DFT results

With DFT-PBEsol, we obtain for Lu2Ti2O7 (space group No. 12) (+3% uniaxial deformation along [001]) (remark: without LO-TO splitting) a highest zone-center phonon frequency of 830 cm-1. Calculations on Hf2O (space group No. 164) (in the Ti2O lattice) with PBEsol+SOC yield a calculated band gap of 0.00 eV. Calculations on reidite (ZrSiO4) (pressurized to 10 GPa) with LAK yield a volume of 9.7 Å³/atom. As measured, ZrSiO4 (I41/a) at ambient pressure has a volume of 10.09 Å³/atom (diffraction). Calculations on Be4CdTe5 (space group I-4m2) with TM yield a formation energy of -0.30 eV/atom. Calculations on LiCuGa2SeS3 (space group P1) with r2SCAN+rVV10 yield a volume of 19.7 Å³/atom. Calculations on ScMo2Al4 (space group No. 139) with DFT (r2SCAN) yield a phonon-limited resistivity at 300 K of 19.6 μΩ cm. Calculations on Zn6SeSTe4 (space group No. 23) with hybrid DFT (HSE06) yield a volume of 23.8 Å³/atom. With hybrid DFT (HSE06), we obtain for CsKSe (space group No. 131) a calculated band gap of 2.39 eV. Calculations on chalcopyrite CdGeP2 (space group No. 122) (biaxially strained by -0.5% in the (001) plane) with hybrid DFT (HSE06) yield a calculated smallest direct gap of 1.715 eV, an energy relative to the unstrained cell of 0.365 meV/atom and a mean in-plane stress, positive in tension of -0.523 GPa. In the lab, unstrained CdGeP2 (chalcopyrite, I-42d) shows a band gap of 1.8 eV (298 K). With PET-OMAD-S (machine-learned potential), we obtain for Li2AgIn (space group No. 216) a volume of 17.0 Å³/atom. In experiments on it, the volume is 17.74 Å³/atom (diffraction). Calculations on Cs2ThCl5I (space group No. 107) with DFT-PBEsol yield a formation energy of -2.11 eV/atom. Calculations on RbScGeBr6 (space group No. 149) with DFT (r2SCAN) yield a density of 3.435 g/cm³, a mean distance to the nearest neighbour of 2.763 Å, a lattice constant a of 7.080 Å, a lattice constant c of 7.601 Å and a mean distance from Br to its 2 nearest neighbours of 2.729 Å. Calculations on Ga3BN2P2 (space group No. 115) (in the Al3BN2P2 lattice) with DFT (r2SCAN) yield a calculated smallest direct gap of 0.683 eV. Calculations on BaAgAl2 (space group R-3m) with PET-OMat-S (machine-learned potential) (remark: without LO-TO splitting) yield a highest zone-center phonon frequency of 256 cm-1. Calculations on ScY3Ga2N6 (space group No. 156) with DFT-PBEsol (remark: doubtful) yield a mean electronic relative permittivity of 7.222 and a long-wavelength refractive index (mean over directions) of 2.687. With r2SCAN+D3(BJ)+SOC, we obtain for NbMo7 (space group No. 123) a volume of 15.7 Å³/atom. Calculations on FeAuF6 (space group No. 148) (biaxially strained by -1.6% in the (10-10) plane) with DFT (r2SCAN) (remark: without LO-TO splitting) yield a highest zone-center phonon frequency of 516 cm-1. With DFT (r2SCAN), we obtain for ScAl3N4 (space group No. 156) a lattice constant a of 3.195 Å, a lattice constant c of 10.28 Å, a density of 3.323 g/cm³, a mean distance to the nearest neighbour of 1.912 Å, a shortest distance from N to its first shell of neighbours of 1.882 Å and a longest distance from N to its first shell of neighbours of 2.163 Å. Calculations on chalcostibite CuSbS2 (-1.6% uniaxial deformation along [010]) with DFT (r2SCAN) yield a calculated smallest direct gap of 1.094 eV. In the lab, unstrained CuSbS2 (orthorhombic chalcostibite, Pnma) shows a smallest direct gap of 1.41 eV (powder, UV-VIS-NIR diffuse reflectance). Calculations on TiMo3S2Se6 (space group No. 156) with sX-LDA yield a calculated band gap of 0.00 eV. Calculations on NiAlGe (space group No. 216) (+0.8% uniaxial deformation along [110]) with MS-PBEl yield a volume of 14.7 Å³/atom. Calculations on NiCuTe (space group F-43m) with hybrid DFT (HSE06) (remark: doubtful: it includes the strain energy of another functional's geometry) yield a formation energy of -0.18 eV/atom. Calculations on InGaPSb (space group No. 160) with SevenNet-0 (machine-learned potential) yield a volume of 28.2 Å³/atom. With HSEsol, we obtain for MgCdPt2In2 (space group P-4m2) a calculated band gap of 0.00 eV. Calculations on MoGe2 (space group Fddd) with CHGNet 0.3.0 (machine-learned potential) yield a volume of 15.4 Å³/atom. When MoGe2 (Pnma) is measured, the volume is 15.65 Å³/atom (diffraction). With SevenNet-l3i5 (machine-learned potential), we obtain for Cs2HfCl4Br2 (space group I4/mmm) a bulk modulus of 9 GPa. With DFT (r2SCAN), we obtain for M'-type YTaO4 (applied [010]–[100] shear of +3%) an energy relative to the unstrained cell of 2.557 meV/atom and a shear stress of 2.221 GPa. Calculations on Ga5Al2P3Sb4 (space group No. 160) (pressurized to 1.5 GPa) with DFT-PBEsol (remark: without LO-TO splitting) yield a highest zone-center phonon frequency of 442 cm-1. Calculations on 2H-TaSe2 (space group No. 194) with N12 yield a density of states within about 0.2 eV of the Fermi level of 0.808 states/eV per atom. With DFT-PBEsol, we obtain for ScCuMnGe2 (space group No. 119) (in the YCuMnGe2 lattice) a calculated band gap of 0.00 eV. With r2SCAN+D3(BJ), we obtain for HfSnS3Te (space group P3m1) (on the lattice of TiSnS3Te) a density of states within about 0.2 eV of the Fermi level of 0.287 states/eV per atom. Calculations on InTeI (space group No. 2) with HSE06+D3(BJ) yield a volume of 36.5 Å³/atom. In the lab, InTeI (P21/c) shows a volume of 38.96 Å³/atom (diffraction).